First-principles data

Compound & Symmetry & System & Theory & Remark & Atomic volume [Å³ per atom] & experimental value \\
\hline
MgFBr & P63/mmc & +1.2% uniaxial strain along [1-100] & optB88-vdW & doubtful: the cell may not be fully relaxed & 24 & - \\
Mn3O2F4 & Pmn2_1 & - & PET-OMat-S (machine-learned potential) & - & 12 & - \\
CsSnI2Br & P4/mmm & P4/mmm order & GGA-PBEsol & - & 43 & - \\
InS & P63/mmc & - & SevenNet-0+D3(BJ) (machine-learned potential) & - & 26 & InS (Pnnm): volume = 23.29 Å³/atom (diffraction) \\
Pr2Pd9Ni12Ge6 & Fm-3m & - & GGA-PBE & - & 15 & - \\
BiSbTe3 & Pmc21 & +1.6% biaxial strain in the (001) plane & PET-OMAD-S+D3(BJ) (machine-learned potential) & - & 31 & - \\
ordered AlP0.25As0.25Sb0.5 & P1 & - & PET-OMat-S (machine-learned potential) & - & 26 & - \\
MnCoAs4 & P2/m & -1% biaxial strain in the (001) plane & GGA-PBEsol & - & 15 & - \\
Sc2Ta2Al3 & P6/mmm & -1% biaxial strain in the (0001) plane & GGA-PBEsol & - & 18 & - \\
NaCl-type titanium monoboride & - & - & MACE-MPA-0 (machine-learned potential) & - & 11 & TiB (Pnma): volume = 10.67 Å³/atom (diffraction) \\
ordered Sn0.75Si0.25O2 & P2/m & at 5 GPa & rigid-ion Morse (force field) & - & 11 & - \\
HfTi2N3 & P2/m & - & PBE+SOC & - & 10 & - \\
MgLa2Ni2 & P4/mbm & +2% biaxial strain in the (001) plane & PET-OMAD-S (machine-learned potential) & - & 22 & - \\
Pt2Ge3 & Pnma & - & PET-OMAD-S (machine-learned potential) & - & 17 & - \\
CsPbBr2I & P4/mmm & - & PBE+D3 & - & 45 & - \\
ordered RuGe0.25Si0.75 & Pm & - & PET-OMat-S (machine-learned potential) & - & 14 & - \\